With HSEsol, we obtain for a (11$\bar{2}$0) slab of Pb$_2$STe [R$\bar{3}$m] (4.4 Å film) a calculated band gap of 2.1 eV.

With PBE0@PBE, we obtain for a (10$\bar{1}$0) slab of wurtzite CdS [P6$_3$mc] (14.5 Å film) a calculated band gap of 2.9 eV. Experiment gives bulk CdS (P63mc) a band gap of 2.58 eV (at 1.3 K).

With HSEsol, we obtain for thiospinel CuTi$_2$S$_4$ a calculated band gap of 0.0 eV. When CuTi2S4 (Fd-3m) is measured, the band gap is 0 eV (a metal, no gap).

Calculations on ZnMn2Se4 [Fd-3m] with DFT-PBEsol yield a calculated band gap of 0.0 eV.

Calculations on a (1 1 0) slab of CoFe [Pm$\bar{3}$m] (9.9 Å film) with PBE+D2 yield a calculated band gap of 0.0 eV. As measured, bulk CoFe (phase not stated) has a band gap of 0 eV (metallic, no gap).

With PBEsol+U, we obtain for a (11$\bar{2}$0) slab of NbVCO [R3m] (9.1 Å film) a calculated band gap of 0.0 eV.

With DFT (LDA), we obtain for Ba$_2$TiSnO$_6$ [Fm$\bar{3}$m] a calculated band gap of 3.1 eV.

Calculations on a (10$\bar{1}$0) slab of anti-NiAs-type NbN (5.1 Å film) with rVV10 yield a calculated band gap of 0.0 eV. When bulk NbN (Fm-3m) is measured, the band gap is 0 eV (a metal, no gap).

With HSE06@PBE, we obtain for GaAl5As6 [Cm] a calculated band gap of 1.8 eV.

With HSE06@PBE, we obtain for a thin (010)-oriented layer of MgZnO$_2$ (about 11 Å thick ({10-10} on the underlying hexagonal axes)) a calculated band gap of 3.5 eV.

With HSE06@PBE, we obtain for a (1 1 0) slab of GeSiC$_2$ [I$\bar{4}$2d] (6.4 Å film, hydrogen-capped) a calculated band gap of 3.5 eV.

With DFT-PBEsol, we obtain for Mg$_2$GeSnN$_4$ [Pc] a calculated band gap of 1.8 eV.